| compound | symmetry | case | functional | remark | theoretical optical band gap [eV] | experiment |
|---|---|---|---|---|---|---|
| scheelite-type SrMoO4 | I41/a | on the r2SCAN structure | G0W0 and the Bethe-Salpeter equation, for the lowest exciton, which may be dark or indirect | - | 4.41 | - |
| sodium hexatitanate | No. 12 | single point on the r2SCAN geometry | r2SCAN with independent particles and HSE06's gap, where absorption reaches 1 per μm | - | 4.66 | band gap = 3.5 eV (powder) |
| neodymium scandate | No. 62 | single point on the r2SCAN geometry | G0W0 and the Bethe-Salpeter equation, for the lowest exciton, which may be dark or indirect | 4f levels left out | 6.26 | NdScO3 (Pnma): band gap = 5.52 eV (film, ellipsometry) |
| strontium nitrate | No. 205 | single point on the r2SCAN geometry | r2SCAN with independent particles and HSE06's gap, where absorption reaches 1 per μm | - | 5.88 | - |
| KIn(TeO3)2 | Pnma | on the r2SCAN structure | r2SCAN with independent particles and HSE06's gap, where absorption reaches 1 per μm | - | 4.38 | - |
| sillenite-type Bi12TiO20 | - | single point on the r2SCAN geometry | G0W0 and the Bethe-Salpeter equation, for the lowest exciton, which may be dark or indirect | estimated for the indirect exciton, with the direct one at 3.82 eV | 3.41 | band gap = 3.1 eV (optical absorption edge) |
| Pb7O4(BO3)Br3 | C2/c | on the r2SCAN structure | r2SCAN with independent particles and HSE06's gap, where absorption reaches 1 per μm | - | 3.31 | - |
| Tl2BiP2S7 | No. 15 | structure relaxed with r2SCAN+rVV10 | r2SCAN+rVV10 with independent particles and HSE06's gap, where absorption reaches 1 per μm | by direct transitions alone, 0.18 eV above the indirect gap | 2.96 | - |
| double perovskite cesium sodium bismuth chloride | - | structure relaxed with r2SCAN+rVV10 | G0W0 and the Bethe-Salpeter equation, for the lowest exciton, which may be dark or indirect | estimated for the indirect exciton, with the direct one at 5.34 eV | 5.13 | optical gap = 3.42 eV (UV-vis absorption) |
| rhombohedral antimony triiodide | No. 148 | structure relaxed with r2SCAN+rVV10 | r2SCAN+rVV10 with independent particles and HSE06's gap, where absorption reaches 1 per μm | - | 2.62 | band gap = 2.1 eV (single crystal, 295 K, optical absorption) |
| spinel mercury indium sulfide | - | single point on the r2SCAN geometry | r2SCAN with independent particles and HSE06's gap, where absorption reaches 1 per μm | by direct transitions alone, 0.29 eV above the indirect gap | 1.71 | band gap = 1.64 eV (300 K, optical transmission) |
| BaV2O6·H2O | P212121 | on the r2SCAN structure | r2SCAN with independent particles and HSE06's gap, where absorption reaches 1 per μm | - | 4.77 | - |
| YIG garnet | - | at the r2SCAN+U geometry | r2SCAN+U with independent particles and HSE06's gap, where absorption reaches 1 per μm | by direct transitions alone, 0.65 eV above the indirect gap | 3.88 | band gap = 3.0 eV |
| chalcopyrite zinc germanium phosphide | No. 122 | single point on the r2SCAN geometry | G0W0 and the Wannier-Mott model, for the lowest exciton, which may be dark or indirect | estimated for the indirect exciton, with the direct one at 2.08 eV, and with the binding by the Wannier–Mott model | 1.97 | band gap = 2.0 eV (single crystal, absorption edge and electroreflectance) |
| Ba2YInSe5 | Cmc21 | on the r2SCAN+rVV10 structure | r2SCAN+rVV10 with independent particles and HSE06's gap, where absorption reaches 1 per μm | - | 2.16 | band gap = 2.31 eV (powder, diffuse reflectance) |
| Ca5(BO3)3F | No. 8 | single point on the r2SCAN geometry | r2SCAN with independent particles and HSE06's gap, where absorption reaches 1 per μm | - | 6.98 | - |
| chalcopyrite silver aluminum selenide | - | single point on the r2SCAN geometry | r2SCAN with independent particles and HSE06's gap, where absorption reaches 1 per μm | - | 2.50 | band gap = 2.55 eV |
| SrMg3SiN4 | No. 88 | single point on the r2SCAN geometry | r2SCAN with independent particles and HSE06's gap, where absorption reaches 1 per μm | by direct transitions alone, 0.54 eV above the indirect gap | 4.30 | optical gap = 3.9 eV (tetragonal, UCr4C4-type) |
| Cs2SnP2Se6 | No. 14 | structure relaxed with r2SCAN+rVV10 | r2SCAN+rVV10 with independent particles and HSE06's gap, where absorption reaches 1 per μm | - | 2.79 | band gap = 2.06 eV (monoclinic) |
| Cs2Cd3Te4 | No. 72 | structure relaxed with r2SCAN+rVV10 | G0W0 and the Wannier-Mott model, for the lowest exciton, which may be dark or indirect | with the binding by the Wannier–Mott model | 2.92 | band gap = 2.45 eV (direct) |
| In2BP3O12 | P63/m | on the r2SCAN structure | r2SCAN with independent particles and HSE06's gap, where absorption reaches 1 per μm | - | 6.75 | - |
| Ba2V4Te3O18 | No. 15 | single point on the r2SCAN geometry | r2SCAN with independent particles and HSE06's gap, where absorption reaches 1 per μm | - | 4.25 | - |
| tetragonal barium titanate | No. 99 | single point on the r2SCAN geometry | r2SCAN with independent particles and HSE06's gap, where absorption reaches 1 per μm | by direct transitions alone, 0.46 eV above the indirect gap | 3.77 | band gap = 3.2 eV (tetragonal) |
| CdSb-type zinc monoantimonide | - | single point on the r2SCAN geometry | r2SCAN with independent particles and HSE06's gap, where absorption reaches 1 per μm | by direct transitions alone, 0.47 eV above the indirect gap | 1.06 | band gap = 0.5 eV |
| rhombohedral tetracesium lead hexabromide | - | structure relaxed with r2SCAN+rVV10 | G0W0 and the Bethe-Salpeter equation, for the lowest exciton, which may be dark or indirect | - | 5.04 | optical gap = 3.9 eV (Pb2+ A-band transition energy) |
| spinel ZnCr2Se4 | - | single point on the r2SCAN geometry | r2SCAN with independent particles and HSE06's gap, where absorption reaches 1 per μm | by direct transitions alone, 0.78 eV above the indirect gap | 1.96 | optical gap = 1.3 eV (spinel, 298 K) |
| Bi4Ge3O12 | I-43d | on the r2SCAN structure | r2SCAN with independent particles and HSE06's gap, where absorption reaches 1 per μm | - | 4.99 | band gap = 4.1 eV (eulytite, 298 K, approximate value) |
| marcasite-type osmium diantimonide | - | single point on the r2SCAN geometry | r2SCAN with independent particles and HSE06's gap, where absorption reaches 1 per μm | by direct transitions alone, 0.62 eV above the indirect gap | 1.44 | optical gap = 0.21 eV (at 298 K, by diffuse reflectance) |
| Ba2SmInTe5 | No. 36 | structure relaxed with r2SCAN+rVV10 | G0W0 and the Wannier-Mott model, for the lowest exciton, which may be dark or indirect | with the binding by the Wannier–Mott model; 4f levels left out | 1.70 | - |
| zincochromite (zinc chromite) | - | at the r2SCAN+U geometry | r2SCAN+U with independent particles and HSE06's gap, where absorption reaches 1 per μm | - | 4.97 | - |
| rhombohedral cesium germanium chloride | No. 160 | structure relaxed with r2SCAN+rVV10 | G0W0 and the Wannier-Mott model, for the lowest exciton, which may be dark or indirect | with the binding by the Wannier–Mott model | 3.24 | - |
| c-Zr3N4 | I-43d | on the r2SCAN structure | r2SCAN with independent particles and HSE06's gap, where absorption reaches 1 per μm | - | 2.52 | band gap = 1.6 eV (cubic Th3P4 type, direct; spectroscopy combined with theory, soft X-ray spectroscopy) |